First-principles data

Compound, Space group, System, Theory, Remark, Result, expt.
hcp erbium, -, -, PBEsol, -, net magnetic moment μ 2.24 Bohr magnetons per atom, saturation moment per atom = 9.1 μB (low-temperature saturation magnetization)
cubic Hg2Zn2OF6, "Fd-3m, no. 227", "O_i^{×} defect, 44-atom host supercell, chemical potentials taken from the elemental phases", HSE06, doubtful: it includes the strain energy of another functional's geometry, defect formation enthalpy ΔHf 1.00 eV, -